compound	symmetry	system	measured	theory	remark	result
rock-salt BaO	Fm-3m, no. 225	-	highest zone-centre phonon 146 cm⁻¹ (infrared TO mode)	HSEsol	without LO-TO splitting	ω_max(Γ) 106 1/cm
Ru3Pd	Fm-3m	-	-	r2SCAN	-	ΔH_f 0.53 eV/atom
(110) Cu2Sc5 surface	C2/c, no. 15	-	-	r2SCAN	-	E_vac − E_F 3.15 eV
Mn2Fe3WP6O24	R3, no. 146	neutral oxygen vacancy defect	-	r2SCAN+U	-	net magnetic moment of the vacancy supercell relative to the pristine supercell 0.00 μB
(0001) Ta2Te3 surface	P6_3/mmc, no. 194	-	-	r2SCAN+rVV10	-	E_vac − E_F 4.63 eV
Pd4Mn	I4/m, no. 87	-	-	r2SCAN	-	bulk modulus K 166 GPa
CuSb	P6_3/mmc, no. 194	-	-	r2SCAN	-	ΔH_f 0.04 eV/atom
CuSbS3	R-3, no. 148	-	-	HSE06	-	calculated lowest direct bandgap 1.20 eV; calculated energy gap including spin-orbit interaction 1.17 eV; D_calc 4.04 g cm⁻³; energy above the convex hull of competing phases 56 meV atom⁻¹
Ca2GeO4	Pnma	-	-	derived from HSE06, and from the study of self-trapping (r2SCAN, with the carrier's self-interaction removed), with any spin-orbit correction	-	calculated band gap (including any spin-orbit correction) minus the self-trapped hole level depth 3.42 eV
Sc4SbTe3	P6_3/mmc, no. 194	-	-	r2SCAN+rVV10	-	total magnetic moment per atom 0.00 μB/atom
Ga2GeO5	P-1, no. 2	-	-	r2SCAN+rVV10	-	total magnetic moment per atom 0.00 μB/atom
InHg2CuSe4	Cm, no. 8	copper self-interstitial	-	a hydrogen-like model (on r2SCAN+rVV10's band mass)	a hydrogen-like estimate	donor level below the CBM (HSE06) 0.01 eV; HSE06 energy separation between the deepest defect level and the nearest band edge 0.01 eV